DFT results

Ag1 S1 Se2 Sr1 Y1 (Cmcm) | MS1 | hole mass (harmonic mean over directions) 0.549 m_e
Ba1 Li2 S1 Se3 Si1 (Cm) | r²SCAN | hole mass (harmonic mean over directions) 0.801 m_e | shear modulus (Hill average) 20.58 GPa | Young's modulus (Hill average) 52.42 GPa | Poisson's ratio (Hill average) 0.273 | longitudinal speed of sound in a polycrystal 4.178 km/s | transverse speed of sound in a polycrystal 2.333 km/s
CsHg2TlSe4 (I222) | GGA-PBEsol (remark: doubtful) | hole mass (harmonic mean over directions) 1.091 m_e
Mo3 S2 Se1 Te3 (Cm) | r2SCAN+rVV10+SOC | hole mass (harmonic mean over directions) 1.137 m_e
TiSiC2 (Pmc21) | WC | hole mass (harmonic mean over directions) 0.564 m_e
Ba1 N2 O4 Sr1 Ta2 (Cm) | GGA-PBEsol | hole mass (harmonic mean over directions) 0.405 m_e | median energy of the optical transitions 4.453 eV
Sc2InAl2N5 (Imm2) | r²SCAN | hole mass (harmonic mean over directions) 0.521 m_e
As1 S6 Sb3 (P2<sub>1</sub>/m) | rVV10 (remark: doubtful: the gap is so narrow that the bands may be inverted) | hole mass (harmonic mean over directions) 0.615 m_e
Ga6 Se1 Te5 (Cm) | TASK | hole mass (harmonic mean over directions) 0.458 m_e
In4SiCS2 (I-42m) | DFT-LDA | hole mass (harmonic mean over directions) 0.663 m_e | shear modulus (Hill average) 30.94 GPa | Young's modulus (Hill average) 81.02 GPa | highest zone-centre vibration of the computed cell 584.9 cm⁻¹ | energy of mixing from In2CS and In2SiS in the P-4m2 structure -2.741 meV/atom | Poisson's ratio (Hill average) 0.309
Cs1 K2 Na4 Rb1 Se4 (I4mm) | optB88-vdW | hole mass (harmonic mean over directions) 1.229 m_e | energy of mixing from RbKNa2Se2 and CsKNa2Se2 in the P4mm structure 1.083 meV/atom
mercury selenide (Pnma) | rev-vdW-DF2 | hole mass (harmonic mean over directions) 0.575 m_e | shear modulus (Hill average) 8.97 GPa | Young's modulus (Hill average) 23.41 GPa | Poisson's ratio (Hill average) 0.304; vs experiment: HgSe (F-43m): shear modulus = 14.8 GPa (isotropic average of measured elastic constants), Poisson's ratio = 0.361 (isotropic average of measured elastic constants); HgSe (zinc blende, F-43m): hole mass = 0.78 m_e (single value)
Cs2ZnSnSe4 (I-42m) | DFT-LDA | hole mass (harmonic mean over directions) 0.524 m_e | shear modulus (Hill average) 13.94 GPa | Young's modulus (Hill average) 35.78 GPa | elastic constant C11 45.66 GPa | elastic constant C12 15.53 GPa | elastic constant C13 10.99 GPa
Cu4Cd2Si2Te3S5 (Pm) | r²SCAN | hole mass (harmonic mean over directions) 0.478 m_e | energy of mixing from Cu2CdSiS4 and Cu2CdSiTe4 in the Pmn21 structure 56.04 meV/atom
Be2SnGeP4 (I-4) | HSE12s | hole mass (harmonic mean over directions) 0.256 m_e
Al1 Au4 Ti4 Tl3 (P-43m) | HISS | hole mass (harmonic mean over directions) 0.949 m_e | shear modulus (Hill average) 44.01 GPa | Young's modulus (Hill average) 118.3 GPa | highest zone-centre vibration of the computed cell 307.9 cm⁻¹ | energy of mixing from TiAuAl and TiAuTl in the F-43m structure -6.404 meV/atom | Poisson's ratio (Hill average) 0.344